Simulation summary

Within N12, cubic monocalcium silicate perovskite (space group Pm-3m) (at a pressure of 3 GPa) is found to have a hole mass (harmonic mean over directions) of 0.910 m_e.
Within PET-OMAD-S (machine-learned potential), Be3Hg4Se2Te5 (space group R3m) is found to have a formation energy of -0.18 eV per atom.
Cu3Pd5 (space group P4/mmm) (under +0.75% shear between [100] and [001]) was studied in WC, where its computed band gap equals 0.00 eV.
Within BLYP, MgIn2ZrN4 (space group Pmm2) is found to have a mean electron effective mass of 0.12 electron masses.
AlSb (space group Cmcm) was studied in PET-OMat-S (machine-learned potential), where its elastic Debye temperature equals 170.1 K. When AlSb (F-43m) is measured, the Debye temperature is 292 K (referred to 0 K).
Within TASK, IrSiTi (space group Pnma) (at a pressure of 15 GPa) is found to have a reflectance at 589 nm of 52.46 %, a refractive index at 589 nm of 3.760, an extinction coefficient at 589 nm of 2.997, a refractive index at 193 nm of 2.024 and an extinction coefficient at 193 nm of 2.208.
Within HSE06, Ni2O3Sr (space group Cmmm) is found to have a largest spin moment on one atom of 0.001 μB.
Within MACE-MPA-0 (machine-learned potential), Ag3Co6Ru (space group P3m1) (+3.6% uniaxial strain parallel to [1-100]) is found to have a volume of 13.7 Å³ per atom.
CrFe2Ru (space group I4/mmm) was studied in PBEsol (remark: doubtful), where its volume equals 11.3 Å³ per atom.
Within LDA, Nb3Si2 (space group P4/mbm) is found to have a density of states within about 0.2 eV of the Fermi level of 0.702 states/eV per atom.
Within MACE-MPA-0 (machine-learned potential), Ir8Ru (space group I4/mmm) is found to have a volume of 14.3 Å³ per atom.
Cd2GeLa2 (space group Cmcm) was studied in MACE-MPA-0 (machine-learned potential), where its volume equals 28.5 Å³ per atom.
Co2Fe2Pd3 (space group R3m) ((0001) in-plane biaxial strain of +2.4%, no out-of-plane cell relaxation) was studied in HSE06, where its computed band gap equals 0.00 eV.
Within HSE06+D3(BJ), C15H15N3O2 (space group P-1) is found to have a computed smallest direct gap of 2.090 eV and a hole mass (harmonic mean over directions) of 2.613 m_e.
TiAlO3 (space group Pnma) was studied in mTASK, where its largest spin moment on one atom equals 1.006 μB.
Within PBEsol, gallium monosulfide (GaS) (space group Fm-3m) is found to have a volume of 17.4 Å³ per atom. Measurements on GaS (P63/mmc) find a volume of 21.57 Å³/atom (diffraction).
AgN4NaTa2 (space group C2) (ordered, space group C2) was studied in PBEsol (remark: doubtful: it relaxed to a cell whose proportions differ from the given one's by over 8%), where its mean electron effective mass equals 0.54 electron masses.
Within LDA, AsHgSb (space group P3m1) (under biaxial strain of -1% in the (0001) plane) (remark: doubtful: it relaxed to a cell whose proportions differ from the given one's by over 8%) is found to have an energy relative to the unstrained cell of 1.297 meV/atom and a mean in-plane stress, positive in tension of -0.516 GPa.
Na2NiO2 (space group Immm) was studied in LDA, where its computed smallest direct gap equals 0.991 eV.
C5CrMo2Zr2 (space group R3m) (-2% uniaxial strain parallel to [0001]) was studied in PBEsol, where its volume equals 10.6 Å³ per atom.
Within PBEsol, CdF6Rb2Zn (space group Fm-3m) is found to have a lowest optical phonon at the zone centre (negative if imaginary) of 58.33 cm⁻¹.
Sc2FeIn (space group P4/mmm) was studied in PBEsol (remark: doubtful), where its lattice constant c equals 7.269 Å.
Within SevenNet-l3i5 (machine-learned potential), AgFe2SbTe4 (space group I-42m) (remark: not the ground state; doubtful: it relaxed to a cell whose proportions differ from the given one's by over 8%; without LO-TO splitting) is found to have a highest zone-center phonon frequency of 255 cm⁻¹.
GeNi3PdRu2Si2 (space group Amm2) (33% unlike-species pairs, Amm2 ordering) was studied in PET-OMat-S (machine-learned potential), where its formation energy equals -0.44 eV per atom.
Within MACE-MPA-0 (machine-learned potential), Ir4HgAl3 (space group P4/mmm) (remark: doubtful: it relaxed to a cell whose proportions differ from the given one's by over 8%) is found to have a lowest optical phonon at the zone centre (negative if imaginary) of 74.37 cm⁻¹.
Within BEEF-vdW, BaCd5Ir2 (space group Immm) (using the BaIr2In5 cell parameters) is found to have a density of states within about 0.2 eV of the Fermi level of 0.428 states/eV per atom.
beta′-RuTa (ε = +1.5% along [001], all other strain components zero) was studied in WC, where its reflectance at 589 nm equals 53.90 %, its refractive index at 589 nm equals 4.476, its extinction coefficient at 589 nm equals 2.975, its refractive index at 193 nm equals 1.116 and its extinction coefficient at 193 nm equals 3.067.
Within PET-MAD-S 1.6 (machine-learned potential), AgLa2Rh3 (space group R-3m) is found to have an elastic constant C44 of 14.61 GPa, a Poisson's ratio (Hill average) of 0.403, a longitudinal speed of sound in a polycrystal of 3.866 km/s, a transverse speed of sound in a polycrystal of 1.556 km/s and an elastic Debye temperature of 194.8 K.
η-AuSn4 (space group Ccce) (initial space group Aea2) was studied in LAK (remark: doubtful: it includes the strain energy of another functional's geometry), where its energy relative to the Ccce structure equals 0.070 meV/atom.
Within MACE-MPA-0 (machine-learned potential), Ge2Pu (space group C2/c) (+0.75% uniaxial strain parallel to [001]) is found to have a volume of 21.8 Å³ per atom. In experiments on unstrained Ge2Pu (I41/amd), the volume is 19.36 Å³/atom (diffraction).
Zr4InCdC2 (space group P-6m2) was studied in PET-MAD-S 1.6 (machine-learned potential), where its elastic constant C44 equals 32.81 GPa, its Poisson's ratio (Hill average) equals 0.278, its longitudinal speed of sound in a polycrystal equals 5.043 km/s, its transverse speed of sound in a polycrystal equals 2.797 km/s and its elastic Debye temperature equals 351.2 K.
Within r²SCAN+D3(BJ), Al2Ga6S3Se5 (space group P3m1) is found to have a volume of 23.4 Å³ per atom.